Formula, Symmetry, Case, measured, Theory, Remark, Result
trigonal NaBi₂InO₆, #143, temperature: 300, -, "Boltzmann equation in PET-MAD, on a structure that the potential relaxed and DFT didn't", -, "mean phonon thermal conductivity κph at room temperature from the Peierls-Boltzmann equation with a learned interatomic potential 1.59 W/m-K; Tr(κL)/3 of the isotope-pure crystal at room temperature from the phonon Boltzmann equation with an ML interatomic potential 1.59 W/m-K; average phonon linewidth as a percentage of frequency at room temperature from a BTE calculation with a machine learning potential (MLP) 5.4 %; ratio of coherences' conductivity κC to total lattice thermal conductivity at room temperature (Boltzmann equation, machine-learned force field) 32 %; relative weight of the four-phonon channel in the scattering of phonons that carry heat, from MLIP-based Boltzmann transport at room temperature 11 %; phonon MFP at 50% of cumulative κL at room temperature from the Boltzmann transport equation with an MLIP 22.3 nm"
tetragonal Cs₂NbOCl₅, #107, -, -, G0W0 with spin-orbit coupling, -, theoretical electronic band gap 4.77 eV
tetragonal NaTlBa₂Te₄, #121, -, -, r²SCAN, without LO-TO splitting, highest phonon wavenumber at q = 0 (without LO–TO splitting) 142 cm^-1
wurtzite-derived Mg₂PN₃, -, -, -, r2SCAN+rVV10, -, theoretical minimum direct band gap 4.98 eV
rhombohedral CsPCl₆, #166, -, -, r2SCAN+rVV10, -, density ρ 2.88 g/cm³; formation energy ΔEcp relative to the most competing phases 36 meV atom⁻¹; cohesion energy 2.69 eV atom⁻¹
tetragonal CdGa₂Te₄ (cadmium gallium telluride), #111, -, "CdGa2Te4 (defect chalcopyrite, I-4): density 5.77 g/cm³", r2SCAN+rVV10, -, density ρ 5.65 g/cm³; cohesion energy 2.91 eV atom⁻¹
tetragonal BaCuSb₂, #129, -, -, "r2SCAN+rVV10, for the best-conducting or the mean polarisation", -, energy of the first plasmon for the polarisation of highest conductivity or averaged over polarisations 2.24 eV
hexagonal MoSi₂N₄, #194, -, -, r²SCAN, -, density ρ 4.73 g/cm³; cohesion energy 5.97 eV atom⁻¹
trigonal NaIn₂S₃, #164, -, -, r2SCAN+rVV10, -, density ρ 4.60 g/cm³; formation energy ΔEcp relative to the most competing phases 52 meV atom⁻¹; cohesion energy 3.54 eV atom⁻¹; Fermi-level density of states 0.19 per eV per atom
cubic CdIr₂Te₄, #227, -, -, r2SCAN+rVV10, -, average volume per atom 26.5 A^3/atom
kotulskite (palladium monotelluride), -, -, -, rev-vdW-DF2, -, magnetic moment per atom 0.00 μB per atom
monoclinic Ba₇(CN₂)₃F₈, #12, -, -, r²SCAN, -, ion-clamped dielectric constant 2.92; lowest optical phonon frequency ω_opt(Γ) 22 cm^-1; highest optical phonon frequency for q → 0 including the nonanalytic term 2061 cm^-1
trigonal LaZrTaO₆, #150, -, -, DD-r2SCANH with spin-orbit coupling, -, "bandgap difference (lowest direct − fundamental, DD-r2SCANH) 0.01 eV"
cubic Mg₄Be₃Si₃O₁₃, #218, -, -, r2SCAN+rVV10, -, ΔHf -3.04 eV atom⁻¹
hexagonal TaSeS, #186, -, -, r²SCAN, the magnetic order is undecided, magnetic moment per atom 0.00 μB per atom
Ba3ZnO4, R3m, -, -, DD-r2SCANH with spin-orbit coupling, -, "bandgap difference (lowest direct − fundamental, DD-r2SCANH) 0.00 eV"
tetragonal Zr₂CuSb₃, #115, -, -, isotropic Eliashberg theory in PBEsol, -, Tc (isotropic Migdal–Eliashberg) 0.6 K
trigonal Ti₆Ru₇Sb₃, #156, -, -, r²SCAN, -, magnetic moment per atom 0.00 μB per atom
orthorhombic CuZnTeI, #25, -, -, GGA-PBE, -, density ρ 5.42 g/cm³; formation energy ΔEcp relative to the most competing phases 86 meV atom⁻¹; cohesion energy 2.37 eV atom⁻¹
orthorhombic Sr₂InN, #63, -, -, r2SCAN+rVV10, -, ΔHf -0.68 eV atom⁻¹
tetragonal CdPdF₄, #140, -, -, r²SCAN, -, ΔHf -1.93 eV atom⁻¹
MgZn2-type CaAl₂, -, -, -, "r2SCAN, for the best-conducting or the mean polarisation", -, energy of the first plasmon for the polarisation of highest conductivity or averaged over polarisations 13.19 eV
trigonal FeNiSb₂, #164, -, -, r²SCAN, -, average volume per atom 18.1 A^3/atom
triclinic TlAuCl₄ (thallium tetrachloroaurate), #2, -, -, r²SCAN, -, ion-clamped dielectric constant 4.45
LiPt2Zn, P4/mmm, -, -, r²SCAN, -, "minimum over directions of the r2SCAN phonon-limited resistivity ρ at room temperature 4.58 micro-ohm cm; ρ_max/ρ_min over crystal directions in r2SCAN 1.13; ρph(77 K) from Ziman's formula with r2SCAN 0.90 micro-ohm cm; phonon-limited temperature coefficient of resistivity α (r2SCAN, 300 K) 0.36 % per K; Drude relaxation time at room temperature 17.1 fs; intraband plasma energy at the r2SCAN level 7.76 eV"
tetragonal CsCuCdTe₂, #119, -, -, HSE, -, theoretical electronic band gap 2.15 eV
ZnCN2, P42/mmc, window: 120 400, -, GGA-PBEsol, -, wavenumber of the most intense Raman band in the 120–400 cm⁻¹ region 155 cm^-1; Raman scattering efficiency of the strongest peak in the 120–400 cm⁻¹ range 43.9 10⁻⁹ per cm and steradian; total Raman efficiency S_tot in the 120–400 cm⁻¹ window without LO lines 44.5 10⁻⁹ per cm and steradian; contribution of the strongest Raman mode between 120 and 400 cm⁻¹ to the total peak area above 50 cm⁻¹ (without longitudinal optical modes) 7 %; frequency of the highest optical mode at q = 0 neglecting LO–TO splitting 2249 cm^-1
tetragonal Hf₂Zn, #139, -, -, GGA-PBEsol, -, superconducting coherence length in the clean limit 666 nm; λ × mean-squared phonon energy 89 meV²; London magnetic penetration depth of the defect-free crystal 55 nm; logarithmically averaged phonon energy ħω_log 11.5 meV
orthorhombic AgZn₂InTe₄, #31, -, -, r2SCAN+rVV10, -, magnetic moment per atom 0.00 μB per atom
SrSeS, Ima2, -, -, HSE06+D3, -, theoretical electronic band gap 1.88 eV
SrLu2Al2O7, Ima2, -, -, r²SCAN, -, magnetic moment per atom 0.00 μB per atom
orthorhombic Mg₂NiH₄ (magnesium nickel hydride), #70, -, Mg2NiH4 (C2/m): volume 9.81 Å³/atom (diffraction), r²SCAN, -, average volume per atom 9.2 A^3/atom